1. zinc-blende aluminum antimonide, +1.5% biaxial strain parallel to (111): RPBE mean atomic volume 31.5 Å3/atom [measured: unstrained AlSb (F-43m): volume 28.86 Å³/atom (diffraction)]
2. Al3NPAs [P3m1]: PBEsol polycrystalline shear modulus in the Voigt-Reuss-Hill approximation 39.01 GPa, Hill-averaged Young's modulus 102.8 GPa, elastic stiffness coefficient c11 137.0 GPa, elastic stiffness coefficient c12 69.64 GPa, elastic stiffness coefficient c13 56.91 GPa, elastic stiffness coefficient c33 214.2 GPa
3. Cd₂SnO₄ (cadmium orthostannate) [Pbam, orthorhombic]: SevenNet-l3i5 (machine-learned potential) energy relative to the Imma phase 1.00 meV/atom
4. ZrReS₄ [P6̄m2, hexagonal]: PBE net magnetic moment μ 0.00 Bohr magnetons per atom
5. Na₃SbS₄ (sodium thioantimonate) [I4̄3m, cubic]: revPBE theoretical smallest direct gap 2.086 eV
6. ordered CdS₀.₇₅Se₀.₂₅ [P3m1, trigonal], -1.5% (0001) biaxial strain, out-of-plane dimension fixed: PET-OMat-S (machine-learned potential) E_strain 4.525 meV/atom, average in-plane normal stress (+ tensile, − compressive) -1.842 GPa
7. Ba₂ZrSnO₆ [P4/mmm, tetragonal]: PBE (remark: doubtful) hole effective mass m_h* harmonically averaged over directions 1.398 m0
8. cubic potassium hexabromoselenate [Fm3̄m, cubic]: r2SCAN+rVV10 electron band mass 0.39 m0
9. Pb₃ZnS₄ [R3̄m, rhombohedral], under 4 GPa pressure: PBEsol mean atomic volume 21.8 Å3/atom
10. SnBi [Fm3̄m, cubic]: PET-OMat-S (machine-learned potential) polycrystalline shear modulus in the Voigt-Reuss-Hill approximation 14.83 GPa, Hill-averaged Young's modulus 40.40 GPa, elastic stiffness coefficient c11 99.51 GPa, elastic stiffness coefficient c12 23.47 GPa, elastic stiffness coefficient c44 6.93 GPa, ν_H 0.362
11. CuInW₂O₈ [C2/c, monoclinic], +4.5% shear deformation between [001] and [010]: PBEsol hole effective mass m_h* harmonically averaged over directions 1.497 m0, E_strain 4.784 meV/atom, tangential stress 2.944 GPa
12. AsAlO3 [R3m]: r²SCAN hole effective mass m_h* harmonically averaged over directions 1.450 m0